HSE12 gives Ta4CoCuAl4 in Amm2 a volume of 15.4 A^3/atom.
r2SCAN gives Ta2Nb2CN in P3m1 (+2% biaxial strain in the (11-20) plane) a volume of 14.1 A^3/atom.
LDA predicts that Si2CGe in Fmm2 has a volume of 15.8 A^3/atom.
PET-MAD-S 1.6 (machine-learned potential) gives tetragonal Ir1 Nb2 Ta1 in P4₂/mmc a volume of 17.0 A^3/atom.
r2SCAN+D3(BJ) gives monoclinic Li1 S7 Se1 in Cm a volume of 21.1 A^3/atom.
HSE06 gives rhombohedral Hg3 Mg1 S2 Te2 in R3m a volume of 30.1 A^3/atom.
MACE-MPA-0 (machine-learned potential) predicts that cubic Ag7 Pd1 in Fm-3m has a volume of 17.6 A^3/atom.
r2SCAN+rVV10 predicts that orthorhombic Mn1 Ni5 in Cmmm has a volume of 10.8 A^3/atom.
SCC-DFTB (tight binding) predicts that hexagonal diamond Si in P63/mmc has a volume of 20.4 A^3/atom. Measurements on Si (Fd-3m) find a volume of 20.02 Å³/atom (diffraction).
r2SCAN gives monoclinic C1 N4 Rb4 Si1 in C2/m a volume of 22.9 A^3/atom.
PET-OMAD-S (machine-learned potential) predicts that tetragonal Ni2 Sc1 Si2 in I4/mmm has a volume of 13.6 A^3/atom.
r2SCAN+rVV10 predicts that monoclinic ordered Hf₀.₂Ti₀.₈S₂ in C2/m (-1.6% biaxial strain parallel to (001)) has a volume of 19.6 A^3/atom.
MACE-MPA-0 (machine-learned potential) predicts that monoclinic Hg2 S1 Se1 Sn1 Te1 in P2₁ (at a pressure of 3 GPa) has a volume of 25.1 A^3/atom.
PBEsol predicts that tetragonal Au2 In1 Y3 in P4/mmm (+1% biaxial strain parallel to (100)) has a volume of 23.6 A^3/atom.
r2SCAN+SOC predicts that orthorhombic As2 Nb5 P4 Ta1 in Imm2 has a volume of 16.5 A^3/atom.
PBEsol gives orthorhombic Au1 La2 Si1 in Pmmm a volume of 24.8 A^3/atom.
PBEsol gives tetragonal Cu1 Li1 O1 in I4/mmm a volume of 11.2 A^3/atom. In experiments on it, the volume is 11.50 Å³/atom (diffraction).
PBEsol gives trigonal C3 Ta5 V1 in P3m1 a volume of 13.2 A^3/atom.
vdW-DF-cx gives rhombohedral Au1 K4 Rb1 Sb2 in R-3m a volume of 36.9 A^3/atom.
rigid-ion Morse (force field) gives magnesium aluminum oxide spinel (+1% uniaxial deformation along [110]) a volume of 9.4 A^3/atom. In the lab, unstrained MgAl2O4 (Fd-3m) shows a volume of 9.45 Å³/atom (diffraction).
r2SCAN gives ZrOTe in P4/nmm a volume of 20.7 A^3/atom.
LDA gives SnGe in P3m1 (at 3 GPa) a volume of 26.1 A^3/atom.
PET-OMat-S (machine-learned potential) predicts that Pd3Al2 in I4/mmm has a volume of 14.7 A^3/atom.
AM05 predicts that triclinic In2 Mg1 S1 Se1 Te2 in P1 has a volume of 31.4 A^3/atom.